DFT results

According to GW (G0W0@PBE), BaClI (F-43m) (on the lattice of SrClI) has a calculated bandgap of 6.4 eV. At the rigid-ion Morse (force field) level, NiO (Fm-3m) (-1.2% biaxial strain in the (001) plane) (remark: not the ground state) shows a volume of 9 Å³ per atom. As measured, unstrained NiO (Fm-3m) has a volume of 9.08 Å³/atom (diffraction). At the PW91 level, ordered Sn0.5Ge0.5 (P6_3/mmc) (at 6 GPa) shows a density of states within about 0.2 eV of the Fermi energy of 0.469 states/eV per atom and a ⟨vF⟩ of 11.51 10⁵ m/s. At the SCAN level, Ga2S3 (Imm2) (at 4 GPa) shows a calculated Eg (direct) of 2.211 eV. Measurements on Ga2S3 (Cc) at ambient pressure find a band gap of 3.2 eV. According to PBE+D4, P-AuBr (-2.25% uniaxial strain along [100]) has a calculated bandgap of 1.5 eV. According to GGA-PBE, TaSi7C8 (R3m) (+2.4% uniaxial strain along [0001], other dimensions held) has a ΔE vs. the undeformed cell of 9.284 meV atom⁻¹ and a σ_uniaxial (tensile > 0) of 11.17 GPa. At the GGA-PBE level, PbZrO3 (Amm2) (-2% biaxial strain in the (001) plane) shows an electron band mass of 0.36 mₑ. At the PET-OMat-S (machine-learned potential) level, ordered Hf0.5Ti0.5VO4 (P2) shows a volume of 12 Å³ per atom. At the PBE+D3(BJ) level, β-InSe shows an a of 4.020 angstrom, a lattice parameter c of 16.71 angstrom, a crystal density of 5.504 g/cm^3, a nearest-neighbor distance averaged over all atoms of 2.655 angstrom and a minimum pair distance r_min around In sites of 2.655 angstrom. As measured, it has a = 4, c = 16.62 Å (powder, X-ray diffraction) and a density of 5.55 g/cm³ (hexagonal). According to PET-MAD-S 1.6 (machine-learned potential), K2Mg3Ga3 (R3m) has a volume of 23 Å³ per atom. At the GGA-PBE level, In2Ga2Sb3P (R3m) (+4.5% uniaxial strain along [11-20], other dimensions held) (remark: doubtful) shows a ΔE vs. the undeformed cell of 12.56 meV atom⁻¹. According to SCAN, W3GeSi5 (Fmm2) has a calculated bandgap of 0.0 eV. According to GGA-PBE, ZrTi2PtSi4 (Pm) (+3% uniaxial strain along [010]) has a volume of 16 Å³ per atom. At the Stillinger-Weber (force field) level, Cd3Hg3Se2Te4 (P3m1) shows a second-order elastic constant C44 of 17.10 GPa. According to GGA-PBEsol, ordered MoS0.5Se1.5 (P-6m2) (-1.5% biaxial strain in the (0001) plane) has an electron band mass of 0.58 mₑ. At the HSE06 level, SnS (Pnma) (remark: doubtful: the k-points may have missed a band edge, or a crossing of bands) shows a calculated bandgap of 1.1 eV. In experiments on it, the band gap is 1.09 eV (orthorhombic (GeS-type, Pnma), single crystal, 300 K, optical absorption). At the LDA level, spinel CuTi2S4 shows a ΔHf of -1.4 eV/atom. At the rVV10 level, HfPtS4 (P2/m) shows an electron band mass of 0.43 mₑ. According to LDA, ordered Al0.5In0.5GaO3 (R3) has an electron band mass of 0.25 mₑ. According to GGA-PBEsol, WO3 (Pm-3m) (-3% uniaxial strain along [110]) (remark: doubtful) has an electron band mass of 0.23 mₑ. When unstrained WO3 (P21/c) is measured, the electron mass is 0.9 m_e (298 K, approximate value). At the LDA level, ScPb2SbO6 (Imm2) (-1.6% biaxial strain in the (100) plane) shows a hole effective mass (harmonic mean over directions) of 0.602 mₑ, a ΔE vs. the undeformed cell of 5.428 meV atom⁻¹ and an average in-plane stress (σxx + σyy)/2 (tensile > 0) of -4.247 GPa. According to LDA, B2 ScAl (-1.5% biaxial strain in the (001) plane) has a volume of 18 Å³ per atom. At the PET-OMat-S+D3(BJ) (machine-learned potential) level, YSc2Ga3N6 (C2) (+1.5% biaxial strain in the (010) plane) shows a volume of 11 Å³ per atom. According to GGA-PBEsol, Ga5AlN6 (P3m1) (-3.6% biaxial strain in the (10-10) plane) has a calculated Eg (direct) of 2.107 eV. According to GGA-PBEsol, ordered Hf0.5Zr0.5SiO4 (I-4m2) (-1.2% uniaxial strain along [100]) has a ΔE vs. the undeformed cell of 1.919 meV atom⁻¹ and a σ_uniaxial (tensile > 0) of -4.784 GPa. At the GGA-PBE level, Sn2HfGeAs4 (Cm) shows a volume of 30 Å³ per atom. At the GGA-PBEsol level, tetragonal perovskite PbTiO3 shows a volume of 13 Å³ per atom. In the lab, it shows a volume of 12.67 Å³/atom (158 K, diffraction). According to GGA-PBEsol, Ru5Ni3 (Pmm2) (-3.6% biaxial strain in the (001) plane) has a density of states within about 0.2 eV of the Fermi energy of 1.131 states/eV per atom, a ΔE vs. the undeformed cell of 57.11 meV atom⁻¹ and an average in-plane stress (σxx + σyy)/2 (tensile > 0) of -21.23 GPa. At the PBE+D3(BJ) level, ordered W0.5Mo0.5SeTe (P3m1) shows a volume of 22 Å³ per atom. At the GGA-PBEsol level, ordered Mg0.5Zn0.5Se (R3m) shows a volume of 24 Å³ per atom. At the LDA level, ordered MnTe0.5Se0.5 (R-3m) shows a maximum site-projected spin moment of 4.141 μ_B. According to LDA, CuSbS2 (P3m1) has a density of states within about 0.2 eV of the Fermi energy of 0.607 states/eV per atom and a ⟨vF⟩ of 4.032 10⁵ m/s.